Calculated properties

* monoclinic SrIrO3, neutral O monovacancy: r²SCAN change in total supercell magnetisation on introducing a vacancy 0.30 μB
* tetragonal Ba2Ga7Sn (P-4m2, #115): r²SCAN+rVV10 formation enthalpy -0.50 eV atom⁻¹
* hexagonal Rb2MnF6 (dirubidium hexafluoromanganate) (P63mc, #186): r²SCAN+U ρ_calc 3.89 g/cm3, energy above the convex hull of competing phases -62 meV per atom; vs experiment: density 3.98 g/cm³ (hexagonal, K2MnF6 type, X-ray density)
* orthorhombic Ge2Te2Se (Cmc21, #36): r²SCAN+rVV10 atomic volume 26.2 Å^3/atom
* orthorhombic LaMgRh (Pnma, #62): r²SCAN atomic volume 22.6 Å^3/atom; vs experiment: volume 22.64 Å³/atom (diffraction)
* tetragonal Nb5Si3 (pentaniobium trisilicide) (I4/mcm, #140): r²SCAN ρ_calc 7.13 g/cm3, energy above the convex hull of competing phases 44 meV per atom, cohesive energy per atom 6.46 eV atom⁻¹, electronic density of states at the Fermi level N(EF) 0.47 per eV per atom; vs experiment: density 7.19 g/cm³ (β, X-ray)
* cubic In7AlSb8 (F-43m, #216): HSE06+D3 atomic volume 32.7 Å^3/atom
* rhombohedral Sc2S (R-3m, #166): r²SCAN+rVV10 shear modulus of elasticity 35 GPa, Young's modulus (Y) 92 GPa